DFT results

Within SevenNet-0 (machine-learned potential), AlCu₃In₂O₆ [C2/m] (under 3 GPa) is found to have a cell volume per atom of 12.6 Å³/atom.
In₃SSe₂ [Cm] (biaxially strained by -1% in the (100) plane) was studied in PET-OMAD-S+D3(BJ) (machine-learned potential), where its cell volume per atom equals 26.0 Å³/atom.
Within PBE, BLaNi₂O₆ [R32] is found to have a cell volume per atom of 10.4 Å³/atom.
O₂Sn [Fd-3m] was studied in PET-OMat-S+D3(BJ) (machine-learned potential), where its cell volume per atom equals 29.3 Å³/atom. Experimentally, O2Sn (P42/mnm) has a volume of 11.92 Å³/atom (diffraction).
Within PBE+U, cubic O₃SrTi [Pm-3m] is found to have a cell volume per atom of 12.2 Å³/atom. In experiments on it, the volume is 11.85 Å³/atom (diffraction).
CuPt-ordered AlAs₂Ga (under 0.5 GPa) was studied in PBEsol, where its cell volume per atom equals 22.7 Å³/atom.
AlO₆Sc₂Y [P-6m2] was studied in SevenNet-l3i5+D3(BJ) (machine-learned potential), where its cell volume per atom equals 12.4 Å³/atom.
Within PET-OMAD-S (machine-learned potential), Ag₃Bi₂ [P-3m1] is found to have a cell volume per atom of 23.4 Å³/atom.
Within PBE, C₂HfSi [P3m1] (biaxially strained by -3% in the (0001) plane) is found to have a cell volume per atom of 12.6 Å³/atom.
wurtzite GaN was studied in LAK, where its cell volume per atom equals 11.8 Å³/atom. Measurements on it find a volume of 11.52 Å³/atom (diffraction).
Within PBEsol, GeO₈Ti₃ [Cmmm] is found to have a cell volume per atom of 10.1 Å³/atom.
Within SevenNet-0 (machine-learned potential), Ba₂CaO₉Ti₃ [P-3m1] is found to have a cell volume per atom of 12.7 Å³/atom.
FHMn₂ [P-4m2] was studied in MACE-MPA-0 (machine-learned potential) (remark: doubtful: it relaxed to a cell whose proportions differ from the given one's by over 8%), where its cell volume per atom equals 14.6 Å³/atom.
Hf4TiC5 [Immm] was studied in PBEsol, where its cell volume per atom equals 11.9 Å³/atom.
Within PBE, RuV₃Zr₂ [P6₃/mmc] is found to have a cell volume per atom of 16.6 Å³/atom.
Within LDA, GaS [F-43m] is found to have a cell volume per atom of 23.6 Å³/atom. When GaS (P63/mmc) is measured, the volume is 21.57 Å³/atom (diffraction).
Zr3C [P6322] was studied in PBE, where its cell volume per atom equals 19.1 Å³/atom.
Within EAM (force field), Ta₇W [Im-3m] (biaxially strained by +4.5% in the (001) plane) is found to have a cell volume per atom of 18.2 Å³/atom.
Within SevenNet-l3i5 (machine-learned potential), GeNi₃PdSi₃ [Pm] is found to have a cell volume per atom of 13.2 Å³/atom.
Within GFN1-xTB (tight binding), Ge3Si [P-3m1] (+0.8% uniaxial strain along [0001]) is found to have a cell volume per atom of 23.8 Å³/atom.
cubic O₃PbV was studied in PBE, where its cell volume per atom equals 11.9 Å³/atom. When O3PbV (P4mm) is measured, the volume is 13.45 Å³/atom (90 K, diffraction).
CsCl-type LiPd (biaxially strained by +1% in the (001) plane) was studied in PBEsol, where its cell volume per atom equals 13.0 Å³/atom. Experimentally, unstrained LiPd (Pm-3m) has a volume of 13.31 Å³/atom (diffraction).
Within PBE+U, GaMg₂NiO₅ [Ima2] is found to have a cell volume per atom of 10.4 Å³/atom.
Within PBE, HLi [Fm-3m] (ε_[110] = -3%, uniaxial) is found to have a cell volume per atom of 7.8 Å³/atom. As measured, unstrained HLi (Fm-3m) has a volume of 8.45 Å³/atom (diffraction).
Within PBEsol, Mn3Co3Si2 [P-4m2] is found to have a cell volume per atom of 10.8 Å³/atom.
Within PBE+D3(BJ), Ti2P2As3Cl3 [Cm] is found to have a cell volume per atom of 20.5 Å³/atom.
Within PET-MAD-S 1.6 (machine-learned potential), Ga2ScIn3N6 [C2] is found to have a cell volume per atom of 11.3 Å³/atom.
Al₃C₅Nb₃ [P6₃/mmc] was studied in r²SCAN, where its cell volume per atom equals 11.2 Å³/atom.
Within PBEsol, F₃KMn [P4/mmm] is found to have a cell volume per atom of 14.5 Å³/atom. In the lab, F3KMn (Pm-3m) shows a volume of 14.66 Å³/atom (190 K, diffraction).
CMn₂O₄ [Fddd] was studied in PBE+U, where its cell volume per atom equals 10.1 Å³/atom.
Within r²SCAN, LaCuSTe [P21/c] is found to have a cell volume per atom of 23.7 Å³/atom. Experiment gives it a volume of 23.46 Å³/atom (153 K, diffraction).
C₄CrTaV₂ [C2/m] was studied in PBEsol, where its cell volume per atom equals 9.3 Å³/atom.